{"compound": "Ag2I3Br", "space_group": "P-1", "system": "(1 0 0) face", "method": "r²SCAN+rVV10", "surface energy per unit area [J/m2]": 0.25}
{"compound": "ZrSr6O8", "space_group": "Fm-3m", "system": "(3 1 1) face", "method": "DFT (r2SCAN)", "remark": "may be polar", "surface energy per unit area [J/m2]": 1.19}
{"compound": "geikielite (MgTiO3)", "space_group": "R-3", "system": "(10-17) surface", "method": "DFT (r2SCAN)", "surface energy per unit area [J/m2]": 1.19}
{"compound": "calcite-type ScBO3", "space_group": "R-3c", "method": "DFT (r2SCAN)", "atomic volume [Å³ per atom]": 10.0, "lab value": "volume 9.93 Å³/atom (diffraction)"}
{"compound": "TaNiAs", "space_group": "Pnma", "method": "r²SCAN+rVV10", "net magnetization [μ_B/atom]": 0.00}
{"compound": "V5MgO10", "space_group": "P1", "method": "spin-polarised G₀W₀@HSE06 (with r²SCAN+U's spin-orbit coupling added)", "CBM spin splitting (G0W0+SOC, HSE06 starting point) [eV]": 0.30, "SOC-corrected G₀W₀ bandgap (HSE06 starting point) [eV]": 1.92, "separation between the CBM and the lowest empty d state in spin-orbit-corrected one-shot GW starting from HSE06 [eV]": 0.00}
{"compound": "PuMgO4", "space_group": "Cmmm", "method": "DFT (r2SCAN)", "computed bandgap [eV]": 0.66}
{"compound": "LiK2BO3", "space_group": "C2", "method": "DFT (r2SCAN)", "modulus of elasticity in shear [GPa]": 20, "Young modulus [GPa]": 53}
{"compound": "ZrUC2", "space_group": "R-3m", "method": "DFT (r2SCAN)", "modulus of elasticity in shear [GPa]": 118, "Young modulus [GPa]": 287}
{"compound": "AuCa2Si2", "space_group": "Immm", "system": "(0 1 1) face", "method": "DFT (r2SCAN)", "work function φ [eV]": 3.11}
{"compound": "Zn2SiTe4", "space_group": "I-42m", "method": "r²SCAN+rVV10", "modulus of elasticity in shear [GPa]": 20, "Young modulus [GPa]": 52}
{"compound": "Zn2Cd2TeS3", "space_group": "C2", "method": "r²SCAN+rVV10", "net magnetization [μ_B/atom]": 0.00}
{"compound": "Cr2AlS4", "space_group": "Fd-3m", "method": "DFT (r2SCAN)", "atomic volume [Å³ per atom]": 18.1}
{"compound": "In2GeI8", "space_group": "C2/m", "system": "(1 1 1) face", "method": "r²SCAN+rVV10", "surface energy per unit area [J/m2]": 0.16}
{"compound": "RhPd2Cs2Se4", "space_group": "Fmmm", "method": "hybrid DFT (HSE06)", "remark": "the magnetic order is undecided", "net magnetization [μ_B/atom]": 0.11}
{"compound": "In2Rb2As2O", "space_group": "C2/m", "method": "r²SCAN+rVV10", "B0 [GPa]": 32}